Task: estimate the DFT (LDA) result for a (110) film of SnO2 (about 7 Å thick, with Zr for the outermost Sn).
Answer: IP 5.95 eV

Task: estimate the DFT-PBE result for AlCSiTa(11-20) in R3m, #160 (t_film = 9.2 Å).
Answer: DOS within ~0.2 eV of E_F 0.330 states/eV per atom

Task: estimate the DFT-PBE result for the (001) surface of PtSn4 in Ccce (9.8 Å film).
Answer: computed energy band gap 0.00 eV
Experiment gives bulk PtSn4 (orthorhombic PtSn4 type, Ccce) a band gap of 0 eV (metallic, no gap).

Task: estimate the HSE06@PBE result for Si-I(110) (11.6 Å layer with hydrogen surface passivation).
Answer: computed smallest direct gap 1.618 eV
In the lab, bulk Si (Fd-3m) shows a smallest direct gap of 3.48 eV.

Q: What does DFT-HSE06 give for Ga_{Si} in ordered Ge0.5Si0.5O2 in I-4, #82 (+2.25% biaxial strain in the (001) plane, 1/4 doping)?
A: The computed largest energy gap near the Fermi level is 5.200 eV, the computed occupied-unoccupied gap is 0.000 eV, the total spin magnetic moment of the cell is 1 μB and the largest local magnetic moment (spin contribution) is 0.206 μB.

Task: estimate the DFT-PBEsol result for CoCuAl2 in P4/mmm.
Answer: unit-cell edge length a 2.843 Å and unit cell dimension c 5.958 Å

Task: estimate the DFT-PBE result for SeTe5 in P2, #3.
Answer: ΔH_f 0.00 eV atom⁻¹

Task: estimate the DFT-PBEsol result for Sn_{In} (next to 4 Sb) in Al2In2PSb3 in Pmm2, #25 (12.5% Sn-doped).
Answer: unit-cell edge length a 4.408 Å, b 8.668 Å, unit cell dimension c 6.173 Å, average distance from the dopant site to its 4 nearest neighbors 2.824 Å and relative variation of the volume per atom 0.681 %

Task: estimate the DFT-PBEsol result for the (100) surface of Nb2CN in Imm2 (4.5 Å film).
Answer: E_surf 3.23 J m-2

Q: What does DFT-PBEsol give for Hg2Mg2S3Se in Fmm2, #42?
A: The average distance from Se to its 4 nearest neighbors is 2.601 Å.

Q: What does DFT-PBE give for cubic O3Re (remark: doubtful)?
A: The DOS within ~0.4 eV of E_F is 0.250 states/eV per atom.

Task: estimate the PET-OMat-S (machine-learned potential) result for the (110) surface of IrNi2Au in Pmmm (8.7 Å film).
Answer: E_surf 1.58 J m-2

Q: What does PET-OMAD-S (machine-learned potential) give for BiHf6Sb3W6 in R3, #146?
A: The arithmetic mean of the Voigt and Reuss shear moduli is 74.72 GPa, the Young's modulus (Voigt–Reuss–Hill average) is 195.8 GPa, the ω_max(Γ) of the simulation cell is 213.5 1/cm and the energy of mixing ΔE_mix (reference states: Hf3W3Sb2 and Hf3W3Bi2, both in space group R32) is -0.798 meV/atom.

Q: What does r²SCAN+SOC give for Bi_{Hf} (site 2 of 3) in CHfNTa in P1, #1 (1 in every 6 substituted) (remark: doubtful: it includes the strain energy of another functional's geometry)?
A: The energy of substitution is 8.38 eV.

Q: What does DFT-PBEsol give for Bi substituting for Hf in HfTiN2 in P4/mmm (1 in 8)?
A: The DOS within ~0.4 eV of E_F is 0.369 states/eV per atom.

Task: estimate the PBE0@PBE result for ordered Mg0.6Zn0.4O(001) in Immm, #71 (t_film = 7.5 Å).
Answer: computed smallest direct gap 3.379 eV